How well do first-principles methods describe CdCl2-type NiI2?

Lattice constant c: calculated: OFR2 19.99 Å; r²SCAN0 20.93 Å; LAK 20.63 Å; r²SCANh 20.8 Å; DFT-PBE 21.54 Å; DFT-HSE06 22.26 Å; HSEsol 20.38 Å; r²SCAN+D4 19.93 Å; DFT (LDA) 18.03 Å; r²SCAN+D3 19.76 Å; optB88-vdW 19.31 Å; DFT-r2SCAN 20.62 Å; DFT-PBEsol 18.83 Å; PBE0 22.3 Å | lab: 19.67 Å (C19); 19.83 Å (CdCl2 type); 19.6 Å (CdCl2 type); 19.808 Å (rhombohedral R-3m layered, 300 K, hexagonal setting, neutron diffraction)
Density: calculated: r²SCAN+U+rVV10 5.79 g/cm³; DFT-r2SCAN 5.56 g/cm³; rev-vdW-DF2 6.172 g/cm³; r²SCAN+rVV10 5.92 g/cm³ | lab: 5.83 g/cm³ (hexagonal)
Pressure slope of the gap: calculated: r²SCAN+U+rVV10 -52.7 meV/GPa | lab: -62 meV/GPa (single crystal, 298 K, charge-transfer gap, linear fit under pressure, near-IR absorption edge)
Lattice constant a: calculated: DFT-HSE06 3.972 Å; rVV10 3.992 Å; vdW-DF2 4.121 Å; DFT-PBE 3.965 Å; PBE0 3.97 Å; optB88-vdW 3.956 Å; DFT-PBEsol 3.844 Å; OFR2 3.894 Å; DFT-r2SCAN 3.958 Å; r²SCAN+D3 3.932 Å; r²SCAN+D4 3.939 Å; MS2 3.926 Å; BEEF-vdW 4.012 Å; DFT (LDA) 3.804 Å | lab: 3.927 Å (CdCl2 type); 3.892 Å (CdCl2 type)
Bulk modulus: calculated: DFT-r2SCAN 17 GPa; r²SCAN+rVV10 25 GPa; r²SCAN+U+rVV10 24.1 GPa | lab: 27.7 GPa (300 K, Birch-Murnaghan fit, high-pressure X-ray diffraction)
Cohesive energy: calculated: r²SCAN+rVV10 2.94 eV/atom; DFT-r2SCAN 2.73 eV/atom | lab: 2.48 eV per atom (heats of formation)